DFT results

formula & symmetry & method & volume per atom [A^3/atom] & measured \\
\hline
Sc2W3Os & R-3m & r2SCAN meta-GGA & 17.9 & - \\
monoclinic lead pyroarsenate & C2, #5 & r2SCAN meta-GGA & 16.5 & - \\
orthorhombic calcium cadmium tin sulfide (Ca$_2$CdSnS$_4$) & Pmm2, #25 & r2SCAN meta-GGA & 22.9 & - \\
AgCuBr2 & P4/nmm & r²SCAN+rVV10 & 23.6 & - \\
Mn2BrCl3 & P-3m1 & DFT (PBE) & 23.1 & - \\
double perovskite barium magnesium rhenium oxide & - & r2SCAN meta-GGA & 13.2 & volume 13.21 Å³/atom (diffraction) \\
trigonal cesium gold selenide (CsAu$_3$Se$_2$) & P$\bar{3}$m1, #164 & DFT (PBEsol) & 29.6 & volume 29.64 Å³/atom (diffraction) \\
CsYHfO4 & P-1 & r2SCAN meta-GGA & 19.5 & - \\
tetragonal barium manganese niobium oxide (Ba$_2$MnNbO$_6$) & I4/mmm, #139 & r²SCAN+U & 13.5 & - \\
monoclinic beryllium aluminum oxide (Be$_2$Al$_2$O$_5$) & C2/m, #12 & HSE06 hybrid DFT & 8.3 & - \\
trigonal strontium ruthenium oxide (SrRu$_2$O$_6$) & P$\bar{3}$1m, #162 & r2SCAN meta-GGA & 13.8 & - \\
cubic CrSbS & P2$_1$3, #198 & r2SCAN meta-GGA & 20.1 & - \\